Calculated properties

Compound	Space group	Method	Remark	Formation enthalpy [eV atom⁻¹]	measured
cubic Co1 Si1 V1	F-43m, #216	DFT (PBEsol)	-	-0.6	-
SnSi9	I-4	revPBE	doubtful: it includes the strain energy of another functional's geometry	0.1	-
orthorhombic Pb1 Ru1 Se4	Cmmm, #65	MACE-MPA-0 (machine-learned potential)	-	0.0	-
monoclinic ordered GaP0.5As0.5	Cm, #8	DFT (PBEsol)	-	-0.4	-
In3Al5P8	P3m1	DFT (PBEsol)	-	-0.4	-
orthorhombic PtSi	-	DFT (PBE)	-	-0.7	formation enthalpy -120 kJ/mol (298.15 K)
AgCuAl2	P-6m2	PET-OMat-S (machine-learned potential)	-	-0.1	-
high-temperature clinoenstatite (MgSiO3)	-	LAK	doubtful: it includes the strain energy of another functional's geometry	-3.1	MgSiO3 (enstatite (α1), Pbca): formation enthalpy -1550 kJ/mol (298 K)